Ga5AlAsSb5 in P3m1, gallium-site indium (In_{Ga}) (site 2 of 5), 1-in-15 replacement
functional: r2SCAN meta-GGA
ΔE_sub: 0.1 eV

ordered LaPt2Sn0.5Si1.5 in P-4m2
functional: DFT (PBEsol)
cell length a: 4.327 angstrom
unit cell dimension c: 10.12 angstrom

Mn3Ga4 in R-3m
functional: optPBE-vdW
DOS within ~0.4 eV of EF: 0.619 states/eV per atom
spin polarization P close to the Fermi level: -42.23 %
largest on-site spin moment: 2.473 μB

NbCo4Ni in F-43m, neutral niobium monovacancy (V_{Nb}), 24-atom supercell
functional: r2SCAN meta-GGA
mean outward relaxation of the nearest neighbours around the defect: -0.006 angstrom
largest atomic shift in the host crystal: 0.062 angstrom

PbSi3C2Ge2 in Fmm2
functional: GFN1-xTB (tight binding)
cell volume per atom: 18 Å³/atom

AuGeTe4, (100) slab, slab thickness of about 10 Å, indexed in the ordered cell, Te atoms nearest the surface replaced with S
functional: HSEsol+SOC
E_vac − EF: 6.1 eV

(010) FrLi2As surface in Pmmn, 7.0-Å-thick slab
functional: BLYP
EA: 1.9 eV

(100) NaCa3Bi2H surface in Immm, 11.5-Å-thick slab
functional: r2SCAN meta-GGA
calculated electronic band gap: 0.0 eV

B11 TiAu in P4/nmm, gold-site molybdenum (Mo_{Au}), 1-in-16 replacement
functional: TM
remark: doubtful: it includes the strain energy of another functional's geometry
ΔE_sub: 2.0 eV

(010) TaWSi surface in Ima2, 9.0-Å-thick slab
functional: vdW-DF-cx
E_vac − EF: 3.7 eV

ScMo2Al4 in I4/mmm
functional: PET-OMAD-S (machine-learned potential)
formation energy per atom: -0.4 eV per atom

(010) AgH3NBr surface in P2_1/m, 14.8-Å-thick slab
functional: vdW-DF2
EA: 3.4 eV

FrCrN2 in Fd-3m, neutral Cr interstitial, 32-atom cell
functional: OFR2
DOS within ~0.4 eV of EF: 0.433 states/eV per atom
spin polarization P close to the Fermi level: -1.87 %
total spin magnetic moment of the cell: 2.925 μB
largest on-site spin moment: 3.109 μB

CrCo2Ga in P4/mmm, neutral hydrogen at an interstitial site (H_{i}), supercell size: 32 atoms, reference: pure elements
functional: HSE06 hybrid DFT
remark: doubtful: it includes the strain energy of another functional's geometry
formation energy E_f: -0.3 eV

GaAlBSb3 in Cm
functional: r2SCAN meta-GGA
formation energy per atom: 0.1 eV per atom

TlGeF2Br in P-1, neutral thallium monovacancy (V_{Tl}), 30-atom supercell
functional: DD-r2SCANH
calculated electronic gap between occupied and empty levels: 2.559 eV
total spin magnetic moment of the cell: 1 μB
largest on-site spin moment: 0.285 μB

(111) L12 VRh3 surface, 6.5-Å-thick slab
functional: SevenNet-0 (machine-learned potential)
γ_surf: 2.1 J/m2

BiSb3Se4Te2 in Cm, free-standing 2D crystal, 2-layer
functional: HSE06+D3
calculated lowest direct band-gap energy E_dir: 1.190 eV

TiVO4 in P2_1/m, oxygen-site phosphorus (P_{O}) (site 4 of 4), 1-in-16 replacement
functional: PBEsol+SOC
total spin magnetic moment of the cell: 2.999 μB
largest on-site spin moment: 0.889 μB
highest atom-resolved orbital moment mL in absolute value: 0.020 μB

Co3PtPd2 in C2/m, (100) surface, 5.5 Å film
functional: r2SCAN meta-GGA
DOS within ~0.2 eV of EF: 0.855 states/eV per atom
spin polarization P close to the Fermi level: -65.31 %
largest on-site spin moment: 2.202 μB

(100) HfCrN surface in P4/nmm, 6.2-Å-thick slab
functional: r2SCAN meta-GGA
remark: doubtful
E_vac − EF: 3.8 eV

IrCuAl2 in Fm-3m
functional: DFT (PBEsol)
DOS within ~0.4 eV of EF: 0.374 states/eV per atom

ordered Mg0.25Zn0.75S0.75Te0.25 in P3m1, neutral tellurium monovacancy (V_{Te}) (next to 4 Zn), 48-atom supercell
functional: r2SCAN meta-GGA
mean outward relaxation of the nearest neighbours around the defect: -0.399 angstrom
largest atomic shift in the host crystal: 0.665 angstrom

BaZrO3 in I4/mcm
functional: DD-r2SCANH
calculated max. energy gap near EF: 5.611 eV
calculated electronic gap between occupied and empty levels: 5.611 eV
lab value: BaZrO3 (Pm-3m): band gap = 5.02 eV (powder, diffuse reflectance)

BaZnO2 in P3_121
functional: HSE06 hybrid DFT
bulk modulus B: 92 GPa

Sc8SnSb5 in I-4, neutral nitrogen at an interstitial site (N_{i}), supercell size: 28 atoms, reference: pure elements
functional: optPBE-vdW
remark: doubtful: it includes the strain energy of another functional's geometry
formation energy E_f: -0.6 eV

(11-20) LaRu surface in P6_3/mmc, 9.7-Å-thick slab
functional: DFT-LDA
remark: doubtful
DOS within ~0.2 eV of EF: 0.691 states/eV per atom

Fe6Ge2P in P-62m, (10-10) surface, 16.4 Å film
functional: HSE06 hybrid DFT
net spin moment: 1.7 μB per atom

ordered In0.75Al0.25Sb in P3m1
functional: PET-OMAD-S (machine-learned potential)
cell volume per atom: 33 Å³/atom

HfAlC2 in P4/mmm, (110) surface, 9.0 Å film
functional: DFT (PBEsol)
γ_surf: 1.4 J/m2

RuPtO4 in I4_1md, neutral ruthenium monovacancy (V_{Ru}), supercell size: 24 atoms, reference: pure elements
functional: DFT (PBEsol)
formation energy E_f: 4.3 eV

(10-10) NiAgCu4 surface in P-3m1, 9.0-Å-thick slab
functional: vdW-DF-C09
DOS within ~0.2 eV of EF: 0.542 states/eV per atom
spin polarization P close to the Fermi level: -8.16 %
largest on-site spin moment: 0.108 μB